Calculated properties

Task: estimate the r2SCANh result for orthorhombic perovskite ScLaO3.
Answer: calculated band gap 5.52 eV
In the lab, it shows a band gap of 6.0 eV (onset of optical conductivity).

Q: What does DD-r2SCANH with spin-orbit coupling give for GaBiO3 [#8]?
A: The calculated band gap is 3.54 eV.

Q: What does HSE give for HgBr2 [#62]?
A: The calculated band gap is 3.28 eV.
Measurements on HgBr2 (Cmc21) find a band gap of 3.5 eV.

Task: estimate the DD-r2SCANH with spin-orbit coupling result for kyawthuite (BiSbO4) [C2/c].
Answer: calculated band gap 4.84 eV